Compound & Space group & Case & Functional & Remark & Result & experiment \\
\hline
STO & Amm2, orthorhombic & - & MACE-MPA-0 (machine-learned potential) & - & volume 12 Å³ per atom & SrTiO3 (Pm-3m): volume 11.85 Å³/atom (diffraction) \\
SnGe₂Si₅ & Amm2, orthorhombic & - & HSE06 & doubtful: the step to a band edge, which was taken from another method's bands, may not hold here & calculated E_gap 0.3 eV & - \\
HfSSe & P3m1, trigonal & two-dimensional crystal, 2-layer & HSE06@PBE & - & calculated Eg (direct) 2.538 eV & - \\
TaNbW3 & I4mm & - & MACE-MPA-0 (machine-learned potential) & - & volume 17 Å³ per atom & - \\